DFT results

Compound & Symmetry & Case & Functional & Result & experiment \\
\hline
Al$_{2}$AgRu$_{2}$Ti & Cmmm & lattice parameters set to TiRu$_{2}$RhAl$_{2}$ values & hybrid DFT (HSE06) & density of states within about 0.2 eV of the Fermi energy 0.416 states/eV per atom & - \\
Sn$_{4}$Cu & Ccce & - & DFT-PBEsol & largest Cu–ligand distance in the first coordination shell 2.769 Å & - \\
S & C222$_{1}$ & (001) in-plane biaxial strain of -0.75% & r2SCAN+D3(BJ) & V/N 24.5 Å^3/atom & unstrained S (Fddd): volume = 26.15 Å³/atom (293 K, diffraction) \\
Zr2RuAl3 & R-3m & - & PET-OMAD-S (machine-learned potential) & lowest Γ-point phonon frequency excluding acoustic modes (imaginary reported as negative) 72.23 cm⁻¹ & - \\
SnNb2O6 & C2/c & - & hybrid DFT (HSE06) & calculated bandgap energy 2.66 eV & optical gap = 2.3 eV (powder, diffuse reflectance) \\
MgIrCu$_{2}$ & P4/mmm & - & hybrid DFT (HSE06) & lowest Γ-point phonon frequency excluding acoustic modes (imaginary reported as negative) 159.3 cm⁻¹ & - \\
In4Sb3P & Cm & - & DFT (r2SCAN) & mass density 5.431 g/cc; mean NN distance 2.706 Å; unit-cell edge length a 16.77 Å; unit-cell edge length b 4.513 Å; length of lattice vector c 7.807 Å; β (conventional cell) 117.7 degrees & - \\
ScBN2 & R3m & - & DFT (r2SCAN) & lowest Γ-point phonon frequency excluding acoustic modes (imaginary reported as negative) -125.7 cm⁻¹; average ε$_{∞}$ 6.805; static refractive index n(0) averaged over directions 2.609; double refraction (n$_{e}$ − n$_{o}$) -0.112 & - \\
Sc$_{4}$GaN$_{5}$ & Imm2 & - & M06-SX & calculated bandgap energy 3.84 eV & - \\
Tl$_{2}$Mg$_{6}$N & Fm$\bar{3}$m & - & DFT (r2SCAN) & V/N 19.2 Å^3/atom & - \\
ZnCa$_{3}$ & P$\bar{6}$m2 & - & MACE-MPA-0 (machine-learned potential) & compression modulus 20 GPa & - \\
AlSc$_{2}$YN$_{4}$ & R$\bar{3}$m & at 3 gigapascals & PET-OMat-S (machine-learned potential) & V/N 11.4 Å^3/atom & - \\